formula & symmetry & system & functional & remark & calculated direct band gap [eV] & experiment \\
\hline
monoclinic SnSiO$_4$ & C2/m & +2% biaxial strain in the (100) plane & DFT-r2SCAN & - & 3.332 & - \\
monoclinic MgZn$_3$O$_4$ & Pm & at 2 GPa & DFT-PBE & - & 1.281 & Mg0.25Zn0.75O (alloy, wurtzite, P63mc): band gap = 3.8 eV (film, 300 K, optical absorption) \\
ZrSiC2 & P3m1 & - & HSEsol & - & 1.211 & - \\
RbAu & Pm-3m & - & PBEsol0 & - & 2.646 & - \\
PbCdSe2 & R-3m & - & DFT-r2SCAN & - & 0.978 & - \\
trigonal YScInN$_3$ & P3m1 & -1.5% biaxial strain in the (0001) plane & DFT-HSE06 & - & 3.071 & - \\
kesterite Cu$_2$HgSnS$_4$ & - & - & HSEsol & - & 0.467 & Cu2HgSnS4 (I-42m): band gap = 0.83 eV (powder, UV/Vis/NIR diffuse reflectance) \\
hexagonal InGa$_2$N$_3$ & P6$_3$mc & - & DFT-r2SCAN & - & 0.923 & - \\
Dion–Jacobson layered perovskite CsLaNb$_2$O$_7$ & - & +1% uniaxial strain along [100] & HSE06@PBE & - & 3.770 & - \\
monoclinic SnSi$_7$Ge$_8$ & Cm & +2.4% biaxial strain in the (100) plane & DFT (LDA) & doubtful: the gap is so narrow that the bands may be crossed or inverted & 0.125 & - \\
cubic CdZn$_3$S$_4$ & P$\bar{4}$3m & - & PBE+D3 & - & 1.796 & Cd0.25Zn0.75S (alloy, P63mc): band gap = 3.2 eV (film, optical absorption) \\
monoclinic Ga$_5$AlP$_6$ & Pm & +3% biaxial strain in the (001) plane, other dimensions held & HSE06@PBE & - & 2.124 & - \\
tetragonal HfSn$_3$O$_8$ & I$\bar{4}$2m & on the lattice of HfZr3O8 & GW (G₀W₀@PBEsol) & - & 3.261 & - \\
monoclinic Ga$_3$InO$_6$ & Cm & - & HSE06@PBE & - & 3.340 & In0.5Ga1.5O3 (alloy, monoclinic beta-Ga2O3 type (dominant), C2/m): band gap = 4.55 eV (film) \\
spinel MgSc$_2$Se$_4$ & Fd$\bar{3}$m & - & PW91 & - & 1.125 & band gap = 2.3 eV (powder, optical absorption) \\
rhombohedral In$_3$AlN$_4$ & R3m & +1.6% biaxial strain in the (0001) plane & HSE03 & - & 0.773 & - \\
cubic Tl$_2$SnCl$_6$ & Fm$\bar{3}$m & -3.6% biaxial strain in the (001) plane & PBEsol0 & - & 4.138 & - \\
Sr3CdNb2O9 & P-3m1 & on the lattice of Sr3MgNb2O9 & DFT-PBE & - & 2.980 & - \\
antifluorite Li$_2$Se & - & - & GW (G₀W₀@PBE) & - & 5.089 & - \\
hexagonal La$_2$O$_3$ & P$\bar{3}$m1 & +1.5% biaxial strain in the (10-10) plane & r2SCAN+D4 & - & 4.369 & La2O3 (C-form, Ia-3): optical gap = 5.6 eV (film, onset of strong absorption, UV absorption edge) \\
SrBaHf2O6 & No. 123 & ε_[110] = -1%, uniaxial & DFT-PBE & - & 3.980 & - \\
trigonal CaZrO$_3$ & P3m1 & -1% biaxial strain in the (0001) plane & GW (G₀W₀@PBE) & - & 5.375 & - \\
monoclinic Cd$_4$SiS$_6$ & Cc & +3.6% shear strain between [010] and [100] & HSE06+D3(BJ) & - & 2.644 & unstrained Cd4SiS6 (monoclinic, Cc): band gap = 2.75 eV \\
monoclinic Mg$_2$SnGeO$_4$ & Cm & -3% uniaxial strain along [100], other dimensions held & DFT (LDA) & - & 2.067 & - \\
Ga2Sb2S3Te3 & Cm & - & PBE+D3(BJ) & doubtful: the gap is so narrow that the bands may be crossed or inverted & 0.279 & - \\
orthorhombic KLaTi$_2$O$_6$ & Pmm2 & +5.4% shear strain between [001] and [010] & WC & - & 1.948 & - \\
Ba3GeSe4 & P4/mmm & - & DFT-r2SCAN & - & 1.421 & - \\
tetragonal YSc$_2$InN$_4$ & I4/mmm & - & revPBE & - & 0.735 & - \\
monoclinic HfMoO$_5$ & C2/m & - & vdW-DF-cx & - & 1.947 & - \\
tetragonal Ti$_2$CO$_2$ & I$\bar{4}$m2 & at 3 GPa & DFT-HSE06 & - & 1.726 & - \\
tetragonal KNaLi$_2$Se$_2$ & P4mm & +1% biaxial strain in the (001) plane & PBE0@PBE & - & 3.716 & - \\
MoTe$_2$ & - & sheet & DFT-HSE06 & - & 1.745 & - \\